Simulation summary

GeSiSb2Cl2 in #25, constrained to the GeSiBi2Cl2 lattice
functional: r²SCAN+D3(BJ)
mean distance to the closest neighbouring atom: 2.456 Å
average of the 2 shortest interatomic distances from the Sb site: 2.596 Å

CdSnS3 in #160
functional: PBE+D3(BJ)
lattice constant a: 3.844 Å
lattice constant c: 25.30 Å
D_calc: 5.037 g/cc
mean distance to the closest neighbouring atom: 2.565 Å
minimum first-shell distance around S: 2.458 Å
distance from sulfur to the furthest atom in its first coordination sphere: 3.054 Å

ordered Bi2Se0.5Te2.5, free-standing 2D crystal
functional: PBE
remark: doubtful
ionization potential: 5.63 eV

Pb3SnO4 in #6, (001) biaxial strain, ε = +1%
functional: rev-vdW-DF2
lattice constant a: 5.629 Å
b-axis length: 4.722 Å
lattice constant c: 5.885 Å
D_calc: 8.574 g/cc
mean distance to the closest neighbouring atom: 2.215 Å
minimum first-shell distance around O: 2.105 Å

In2AlNAs2 in I-4m2
functional: PBE
remark: without LO-TO splitting
top zone-centre optical mode: 406 cm^-1

cubic lead titanium oxide in #221, starting from the Pm-3m structure
functional: PBEsol
calculated minimum vertical band gap: 1.561 eV

CdSn5O6, sheet
functional: PBE
remark: doubtful
ionization potential: 5.20 eV

InGaAl2O6 in R3, at 7.5 GPa
functional: HSE06@PBE
calculated band gap: 5.25 eV

CrRe7Ge14 in #8
functional: PBE
average volume per atom: 15.5 Å³/atom

wurtzite indium monoarsenide in #186, +1.5% shear deformation between [1-100] and [11-20]
functional: GFN1-xTB (tight binding)
strain energy: 0.287 meV/atom
σ_shear: 0.216 GPa

PdCoGeSi in P4mm
functional: SevenNet-l3i5 (machine-learned potential)
remark: doubtful: it relaxed to a cell whose proportions differ from the given one's by over 8%
average volume per atom: 14.0 Å³/atom

ZrO2 (zirconium oxide) in #87
functional: rev-vdW-DF2
average volume per atom: 14.5 Å³/atom
lab value: ZrO2 (P21/c): volume = 11.74 Å³/atom (diffraction)